First-principles data

orthorhombic PtPdSi2 (Pmc2_1) was studied in PET-MAD-S 1.6 (machine-learned potential), where its average volume per atom equals 14.9 A^3/atom.
Within MACE-MPA-0 (machine-learned potential), monoclinic Mg2CdZnSe4 (Cm) is found to have an average volume per atom of 27.0 A^3/atom.
Within N12, monoclinic AgCuIn2Te3S (Cm) is found to have an average volume per atom of 29.0 A^3/atom.
Nb3S2 (I4/mmm) was studied in rev-vdW-DF2, where its average volume per atom equals 17.1 A^3/atom.
Within r2SCAN meta-GGA, orthorhombic CaZn3In (Fmm2) is found to have an average volume per atom of 20.6 A^3/atom.
tetragonal Ag4TeO5 (I4/m) was studied in GGA-PBEsol, where its average volume per atom equals 13.4 A^3/atom.
Within r2SCAN meta-GGA, tetragonal BaCa3Mg4P4H4 (I4mm) is found to have an average volume per atom of 18.7 A^3/atom.
monoclinic Cd3BPO7 (Cm) was studied in r2SCAN meta-GGA, where its average volume per atom equals 13.2 A^3/atom.
vacancy-ordered double perovskite Rb2SnBr6 (Fm-3m) was studied in MACE-MPA-0+D3(BJ) (machine-learned potential), where its average volume per atom equals 33.7 A^3/atom.
Within r2SCAN meta-GGA, orthorhombic Sc8Si4CN (Cmmm) is found to have an average volume per atom of 18.5 A^3/atom.
Within r2SCAN meta-GGA, monoclinic CaYAl2Si2 (C2/m) is found to have an average volume per atom of 21.2 A^3/atom.
monoclinic Mg2SbAsTe4Br2 (Cm) was studied in GGA-PBEsol, where its average volume per atom equals 29.9 A^3/atom.
Within HSE06 hybrid DFT, triclinic Ca5In (P-1) is found to have an average volume per atom of 38.2 A^3/atom.
orthorhombic BaMgGe (Pnma) was studied in GGA-PBEsol, where its average volume per atom equals 27.3 A^3/atom. In experiments on BaMgGe (P4/nmm), the volume is 28.42 Å³/atom (diffraction).
hexagonal Sr6PtBi2 (P-62m) was studied in GGA-PBEsol, where its average volume per atom equals 35.2 A^3/atom.
Tl2Cu2HfS4 (C2/m) was studied in PET-MAD-S 1.6 (machine-learned potential), where its average volume per atom equals 21.2 A^3/atom.
Within r2SCAN meta-GGA, tetragonal Zr2CrZn (P4/mmm) is found to have an average volume per atom of 17.7 A^3/atom.
AuInTe4 (P-1) was studied in MACE-MPA-0 (machine-learned potential), where its average volume per atom equals 30.6 A^3/atom.
Within r2SCAN meta-GGA, Sc2C (R-3m) is found to have an average volume per atom of 17.7 A^3/atom.
Within rVV10, monoclinic IrSnS4 (P2/m) is found to have an average volume per atom of 20.2 A^3/atom.
Within r2SCAN meta-GGA, monoclinic CoCu3 (C2/m) is found to have an average volume per atom of 11.4 A^3/atom.
Cu2HgGeTe3S (Cm) was studied in r2SCAN meta-GGA, where its average volume per atom equals 26.3 A^3/atom.
Within HSEsol, rhombohedral Al2Mo4W (R3m) is found to have an average volume per atom of 15.1 A^3/atom.
Within HSE06 hybrid DFT, monoclinic Rb4Cu3AuO8 (Cm) is found to have an average volume per atom of 20.4 A^3/atom.